DFT results

formula & symmetry & functional & bulk modulus B$_0$ [GPa] & expt. \\
\hline
Y$_2$FeGaO$_6$ & P2$_1$/c & r2SCAN+U & 197 & - \\
CaB$_2$C$_6$ & Fmm2 & r2SCAN+rVV10 & 141 & - \\
Sc5S6 & C2/m & DFT-r2SCAN & 87 & - \\
NaZn$_3$V$_4$O$_{12}$ & R-3 & r2SCAN+U & 215 & - \\
Sc$_2$NiGaSi$_5$ & Amm2 & DFT-r2SCAN & 103 & - \\
HfPt$_3$ & Pmmn & DFT-r2SCAN & 242 & - \\
Ag$_8$Sn$_3$ & C2/m & DFT-r2SCAN & 85 & - \\
Mg3Ni2Zn & Fd-3m & DFT-r2SCAN & 82 & - \\
Fe$_3$P (triiron phosphide) & Fm-3m & DFT-r2SCAN & 183 & Fe3P (tetragonal schreibersite, I-4): bulk modulus 159 GPa (powder, 300 K, synchrotron X-ray diffraction in diamond anvil cell) \\
LuZrGe$_4$ & Amm2 & DFT-r2SCAN & 97 & - \\
Nb$_3$Te$_4$Se$_2$ & C2/m & r2SCAN+rVV10 & 41 & - \\
ZnTi$_4$N$_3$ & Cmcm & DFT-r2SCAN & 207 & - \\
TiGeSi & Fdd2 & DFT-r2SCAN & 135 & - \\
Y$_3$InO$_6$ & R-3 & DFT-r2SCAN & 153 & - \\
Mn$_5$B$_3$ & I4/mcm & DFT-r2SCAN & 194 & - \\
La$_2$ReO$_5$ & I4/m & r2SCAN+rVV10 & 149 & - \\